Calculated properties

SiGe (R3m, no. 160), -0.5% biaxial strain in the (0001) plane; PBEsol; unit cell dimension a 7.796 Å; lattice constant c 9.624 Å; ρ 3.961 g/cm³; average distance from each atom to its closest neighbor 2.375 Å; shortest Si nearest-neighbour distance 2.358 Å; longest Si–X distance (X = first-shell neighbor) 2.398 Å
WGeSi (I4mm, no. 107), -2% biaxial strain in the (001) plane; PBEsol; unit cell dimension a 3.188 Å; lattice constant c 8.076 Å; ρ 11.52 g/cm³; average distance from each atom to its closest neighbor 2.607 Å; shortest W nearest-neighbour distance 2.592 Å; longest W–X distance (X = first-shell neighbor) 2.759 Å
ZrTi4N5 (Immm), -1% biaxial strain in the (001) plane; r2SCAN; unit cell dimension a 3.020 Å; lattice parameter b 4.292 Å; lattice constant c 15.36 Å; ρ 5.882 g/cm³; average distance from each atom to its closest neighbor 2.117 Å; shortest N nearest-neighbour distance 2.108 Å
Ba₄V₇O₁₆ (I4̄3m, no. 217); PBE+U; unit cell dimension a 10.29 Å
Cs₃CrGe₂O₇ (C2/c, no. 15); PBE+U; unit cell dimension a 9.569 Å; lattice parameter b 18.71 Å; lattice constant c 7.691 Å; ∠(a, c) of the conventional cell 126.2 °
CoCdH3 (Cmcm), at 4 GPa; rVV10; unit cell dimension a 3.091 Å; lattice parameter b 12.00 Å; lattice constant c 4.577 Å; ρ 6.822 g/cm³; average distance from each atom to its closest neighbor 1.683 Å; avg. NN distance at the Cd site (3 neighbors) 2.333 Å
ZrTaNbVC₄ (R3m, no. 160), +3% biaxial strain in the (0001) plane; PBEsol; unit cell dimension a 3.227 Å; lattice constant c 29.92 Å; ρ 8.570 g/cm³; average distance from each atom to its closest neighbor 2.221 Å; shortest Zr nearest-neighbour distance 2.294 Å; longest Zr–X distance (X = first-shell neighbor) 2.332 Å
Ba₃SrTa₂O₉ (P3̄m1, no. 164); PBEsol; unit cell dimension a 5.909 Å; lattice constant c 7.621 Å; ρ 7.246 g/cm³; average distance from each atom to its closest neighbor 2.168 Å; shortest Sr nearest-neighbour distance 2.373 Å; longest Sr–X distance (X = first-shell neighbor) 2.373 Å; vs measured: a = 5.95, c = 7.47 Å (powder)
GaAlAs₂ (P3m1, no. 156); r2SCAN; unit cell dimension a 4.000 Å; lattice constant c 19.76 Å; ρ 4.486 g/cm³; average distance from each atom to its closest neighbor 2.453 Å
Zn₃CoBr₈, two-dimensional crystal; r2SCAN; unit cell dimension a 7.505 Å; average distance from each atom to its closest neighbor 2.606 Å; thickness between the outermost atoms 2.957 Å
SbNbP2Cl2 (P-6m2); PBE+D3(BJ); unit cell dimension a 3.701 Å; lattice constant c 11.98 Å; ρ 4.060 g/cm³; average distance from each atom to its closest neighbor 2.652 Å; shortest Cl nearest-neighbour distance 2.909 Å; longest Cl–X distance (X = first-shell neighbor) 2.909 Å
HfZr3O8 (I-42m), +0.5% uniaxial strain along [110]; PBEsol; unit cell dimension a 5.065 Å; lattice constant c 10.33 Å; ρ 7.272 g/cm³; average distance from each atom to its closest neighbor 2.068 Å; shortest Zr nearest-neighbour distance 2.072 Å; longest Zr–X distance (X = first-shell neighbor) 2.085 Å
A15 Mo₃Pt (Pm3̄n, no. 223), -0.8% uniaxial strain along [111]; PBEsol; unit cell dimension a 4.956 Å; ρ 13.18 g/cm³; average distance from each atom to its closest neighbor 2.550 Å; shortest Mo nearest-neighbour distance 2.478 Å; longest Mo–X distance (X = first-shell neighbor) 3.063 Å; mean ε_trans 0.336 %; vs measured: unstrained Mo3Pt (Pm-3n): a = 4.987 Å
Pt4AgCuIn2 (P4/mmm), -1.5% uniaxial strain along [110]; LDA; unit cell dimension a 4.002 Å; lattice constant c 7.672 Å; ρ 15.97 g/cm³; average distance from each atom to its closest neighbor 2.745 Å; shortest Pt nearest-neighbour distance 2.724 Å; longest Pt–X distance (X = first-shell neighbor) 2.852 Å
MgZnO₂ (P4̄m2, no. 115), -2.4% biaxial strain in the (110) plane; PBE; unit cell dimension a 3.292 Å; lattice constant c 4.454 Å; ρ 4.192 g/cm³; average distance from each atom to its closest neighbor 1.982 Å; shortest Zn nearest-neighbour distance 1.998 Å; longest Zn–X distance (X = first-shell neighbor) 1.998 Å
TaVSi₄ (P2, no. 3), +1% biaxial strain in the (100) plane; LDA; unit cell dimension a 4.607 Å; lattice parameter b 12.93 Å; lattice constant c 4.675 Å; ρ 7.109 g/cm³; average distance from each atom to its closest neighbor 2.505 Å; shortest Si nearest-neighbour distance 2.458 Å
Ti₂HfMoSi₄ (Pmm2, no. 25), at 4 GPa; PBE; unit cell dimension a 3.579 Å; lattice parameter b 7.531 Å; lattice constant c 4.454 Å; ρ 6.674 g/cm³; average distance from each atom to its closest neighbor 2.582 Å; shortest Si nearest-neighbour distance 2.557 Å
orthorhombic barium metaplumbate; r2SCAN; unit cell dimension a 6.053 Å; lattice parameter b 8.546 Å; lattice constant c 6.128 Å; ρ 8.225 g/cm³; average distance from each atom to its closest neighbor 2.278 Å; shortest Pb nearest-neighbour distance 2.175 Å; vs measured: a = 6.007, b = 8.476, c = 6.063 Å (diffraction, on the paper's own axes); BaPbO3 (perovskite, Pm-3m): density 8.3 g/cm³
MoRuN2 (P3m1), at 10 GPa; r2SCAN; unit cell dimension a 2.861 Å; lattice constant c 11.11 Å; ρ 9.495 g/cm³; average distance from each atom to its closest neighbor 2.067 Å; shortest N nearest-neighbour distance 1.949 Å; longest N–X distance (X = first-shell neighbor) 2.269 Å
CaMnO₃ (calcium manganite) (I4/mcm, no. 140); PBE; unit cell dimension a 5.253 Å; lattice constant c 7.636 Å; ρ 4.508 g/cm³; average distance from each atom to its closest neighbor 2.002 Å
HfZr₂N₃ (I4/mmm, no. 139), -1.6% uniaxial strain along [001]; PBEsol; unit cell dimension a 3.215 Å; lattice constant c 13.38 Å; ρ 9.675 g/cm³; average distance from each atom to its closest neighbor 2.218 Å; shortest Hf nearest-neighbour distance 2.183 Å; longest Hf–X distance (X = first-shell neighbor) 2.273 Å
HfPtS₂Te₂, two-dimensional crystal, +2% uniaxial strain in its plane, at right angles to a shortest lattice vector; PBEsol; unit cell dimension a 3.730 Å; lattice parameter b 6.245 Å; average distance from each atom to its closest neighbor 2.518 Å; thickness between the outermost atoms 3.264 Å; longest Te–X distance (X = first-shell neighbor) 2.874 Å; in-plane strain perpendicular to the loading direction -0.117 %
KLaTi₂O₆ (Amm2, no. 38), -2% uniaxial strain along [100]; PBEsol; unit cell dimension a 7.648 Å; lattice parameter b 5.537 Å; lattice constant c 5.546 Å; ρ 5.228 g/cm³; average distance from each atom to its closest neighbor 2.050 Å; shortest K nearest-neighbour distance 2.719 Å
MoSn2 (P6222); PBEsol; unit cell dimension a 5.178 Å; lattice constant c 7.412 Å; ρ 9.649 g/cm³; average distance from each atom to its closest neighbor 2.881 Å; shortest Sn nearest-neighbour distance 2.881 Å; longest Sn–X distance (X = first-shell neighbor) 3.038 Å